Calculated properties

With PBE0, we obtain for Ca₄PrO(BO₃)₃ [Cm, No. 8] (remark: 4f levels left out) a theoretical minimum vertical gap between the valence and conduction bands of 6.78 eV.
Calculations on LiBaB₉O₁₅ [R3̄c, No. 167] with r2SCAN+D4 yield a ΔEf of -2.7 eV/atom.
With HSE06+D3, we obtain for tetragonal CsAuI₃ perovskite [I4/mmm, No. 139] a ΔEf of -0.8 eV/atom.
With r2SCAN+D3, we obtain for rutile OsO₂ a ΔEf of -1.1 eV/atom. Experimentally, OsO2 (P42/mnm) has a formation enthalpy of -294.7 kJ/mol (298 K, Kubaschewski thermochemical tables).
With r2SCANh, we obtain for monoclinic CuMnO₂ a C33 of 410 GPa, a C44 of 28.5 GPa and a C66 of 47.6 GPa.
With HSEsol, we obtain for MnSn₂ [I4/mcm, No. 140] an a of 6.864 Å and a cell length c of 5.470 Å. As measured, it has a = 6.644, c = 5.421 Å (157 K, diffraction).
With HSEsol, we obtain for Co₂B [I4/mcm, No. 140] a m_spin(Co) of 1.62 μ_B. As measured, it has an ordered moment of 0.8 μB (tetragonal CuAl2-type, for Co).
With B3LYP, we obtain for Ga₂Sn₂S₅ [Pna2₁, No. 33] a V/N of 27 Å³ per atom. When it is measured, the volume is 23.33 Å³/atom (diffraction).
With r2SCANh, we obtain for K₃Cu₃Th₂S₇ [Cmcm, No. 63] an a of 4.063 Å, a cell length b of 14.163 Å and a cell length c of 24.705 Å.
Calculations on SrBi₂O₆ [P3̄1m, No. 162] with RPBE yield an a of 5.684 Å and a cell length c of 5.559 Å. Experimentally, it has a = 5.541, c = 5.34 Å (diffraction).
Calculations on Re2P [Pnma] with GGA-PBEsol yield an incompressibility of 325 GPa. Experiment gives it a bulk modulus of 304 GPa (powder).
Calculations on cubic FeV₂O₄ with HSEsol, Reuss's bound, as under hydrostatic pressure yield an incompressibility of 173 GPa.